How well do first-principles methods describe Heusler Ni2MnSb (Fm-3m)?

### Net moment
| source | value | notes |
|---|---|---|
| HSE06 hybrid DFT | 1.137 μB/atom | calculated |
| RPBE | 1.063 μB/atom | calculated |
| r2SCAN+SOC | 1.078 μB/atom | calculated |
| WC | 0.976 μB/atom | calculated |
| PW91 | 1.024 μB/atom | calculated |
| PBE+D2 | 0.95 μB/atom | calculated |
| AM05 | 0.98 μB/atom | calculated |
| rSCAN | 1.073 μB/atom | calculated |
| r2SCAN meta-GGA | 1.079 μB/atom | calculated |
| r2SCAN+rVV10 | 1.053 μB/atom | calculated |
| DFT (PBEsol) | 0.964 μB/atom | calculated |
| DFT-LDA | 0.961 μB/atom | calculated |
| DFT (PBE) | 0.99 μB/atom | calculated |
| MS2 | 1.018 μB/atom | calculated |
| lab | 0.825 μB | saturation moment per atom |
| lab | 0.925 μB | saturation moment per atom, low-temperature magnetization |

### Lattice constant a
| source | value | notes |
|---|---|---|
| DFT (PBEsol) | 5.969 Å | calculated |
| DFT (PBE) | 6.065 Å | calculated |
| r2SCAN meta-GGA | 6.028 Å | calculated |
| DFT-LDA | 5.9 Å | calculated |
| lab | 5.985 Å | L2_1 (Heusler) |

### Volume
| source | value | notes |
|---|---|---|
| r2SCAN meta-GGA | 13.7 Å³/atom | calculated |
| WC | 13.34 Å³/atom | calculated |
| RPBE | 14.63 Å³/atom | calculated |
| r2SCAN+rVV10 | 13.53 Å³/atom | calculated |
| OFR2 | 13.4 Å³/atom | calculated |
| DFT-LDA | 12.85 Å³/atom | calculated |
| HSE06 hybrid DFT | 13.9 Å³/atom | calculated |
| AM05 | 13.24 Å³/atom | calculated |
| MACE-MPA-0 (machine-learned potential) | 14.11 Å³/atom | calculated |
| SevenNet-l3i5 (machine-learned potential) | 13.92 Å³/atom | calculated |
| DFT (PBE) | 13.93 Å³/atom | calculated |
| DFT (PBEsol) | 13.29 Å³/atom | calculated |
| rSCAN | 13.64 Å³/atom | calculated |
| PET-OMat-S (machine-learned potential) | 13.85 Å³/atom | calculated |
| lab | 13.50 Å³/atom | diffraction |